Crystal	Space group	Case	Functional	Remark	Result	expt.
Cu₂Ge₃O₈	C2/m, #12	-	mBEEF	not the ground state	net spin moment 0.15 μB per atom	-
MgHfCu4	F-43m	-	HSE12s	-	D(E) averaged from about 0.4 eV below to about 0.4 eV above EF 0.303 states/eV per atom	-
Ca4IrO6	R-3c	substitutional bismuth impurity at the iridium site, on 1 of 4 sublattice sites	r²SCAN+D3(BJ)-ATM	-	total spin moment ms of the cell 2 μB; largest on-site spin moment 0.575 μB	-
AlFeMnMoV	R3m, #160	Ga_Al, substituted fraction x = 1/7	r²SCAN	-	a-axis lattice constant 4.077 Å; c-axis length 12.95 Å; average distance from the dopant site to its 14 nearest neighbors 2.692 Å; relative variation of the volume per atom -0.029 %	-
Nb₃Si₂	P4/mbm, #127	Cd_Si, substituted fraction x = 1/12	HSE06	-	D(E) averaged from about 0.4 eV below to about 0.4 eV above EF 0.412 states/eV per atom	-
IrRh2In3	Cmmm	(010) surface, 19.7 Å film	GAM	doubtful: it includes the strain energy of another functional's geometry	surface energy σ 1.33 J/m^2	-
Ni2SiO4	Fd-3m	Sn substituting for Ni, 1 in 8	HISS	-	calculated electronic gap between occupied and empty levels 2.171 eV; total spin moment ms of the cell 14 μB; largest on-site spin moment 1.780 μB	-
TlLiCl₄	C2/m, #12	sheet, 3-layer-thick film	HSE06+D3	-	calculated VBM–CBM gap 3.50 eV	-
Zn₂Cd₃MgSe₆	Cm, #8	As_Se (site 4 of 6), substituted fraction x = 1/18	r²SCAN	-	total spin moment ms of the cell 0.998 μB; largest on-site spin moment 0.235 μB	-
perite BiPbO₂Cl	-	(110) facet, 15.3 Å thick layer	HSE06	-	calculated lowest direct band-gap energy E_dir 3.297 eV	BiPbO2Cl (Cmcm): optical gap = 2.45 eV (at an unstated temperature, by diffuse reflectance, on a powder)
ZnTi₆As₂	P6̄2m, #189	(101̄0) facet, 17.8 Å thick layer	r²SCAN+D3(BJ)	-	work function 3.86 eV	-
Ni₃Rb₂S₄	Fmmm, #69	(110) facet, 10.0 Å thick layer	GGA-PBEsol	-	work function 3.90 eV	-
CrPdO₄	I4₁md, #109	-	GGA-PBEsol	-	volume 9.9 A^3/atom	-
Bi₄Y₃Ca	P2/c, #13	(110) facet, 11.2 Å thick layer	optB88-vdW	doubtful: it includes the strain energy of another functional's geometry	surface energy σ 0.82 J/m^2	-
Mn₂BaGe₂	I4/mmm, #139	(101) facet, 11.5 Å thick layer	HISS	doubtful: it includes the strain energy of another functional's geometry	surface energy σ 0.88 J/m^2	-
Ga₇As₅Sb₂	R3m, #160	-	HSE06	-	calculated largest spacing between adjacent energy levels near the Fermi level 0.377 eV; calculated electronic gap between occupied and empty levels 0.377 eV	-
LaRhGeO	P4/nmm	(100) surface, 8.2 Å film	r²SCAN	-	surface energy σ 1.36 J/m^2	-
VGe2O6	C2/c	(001) surface, 5.2 Å film	HSE06	-	net spin moment 0.11 μB per atom	-
PtCaH₄	Immm, #71	(100) facet, 9.6 Å thick layer	HISS+SOC	-	ionization energy 5.87 eV	-
ZnPtRhSc	F4̄3m, #216	(110) facet, 4.4 Å thick layer	vdW-DF2	-	D(E) averaged from about 0.2 eV below to about 0.2 eV above EF 0.380 states/eV per atom	-
AlP3	-	(10-11) film, about 10 Å thick, with Ge for the outermost Al	LDA	-	work function 4.61 eV	-
Cr₃W₅N₈	P3m1, #156	Ti_Cr (site 1 of 3), Ti doping level: 16.7%	HSE06	-	D(E) averaged from about 0.4 eV below to about 0.4 eV above EF 0.265 states/eV per atom; spin polarization around the Fermi energy 10.74 %; total spin moment ms of the cell 11.32 μB; largest on-site spin moment 2.013 μB	-
Sc4Cu2GaAl	R-3m	Zn substituting for Al, 1 in 4	r²SCAN	-	D(E) averaged from about 0.4 eV below to about 0.4 eV above EF 0.654 states/eV per atom	-
ZnSrCl₄	I4₁/a, #88	(001) facet, 7.1 Å thick layer	HSE06	-	ionization energy 8.57 eV	-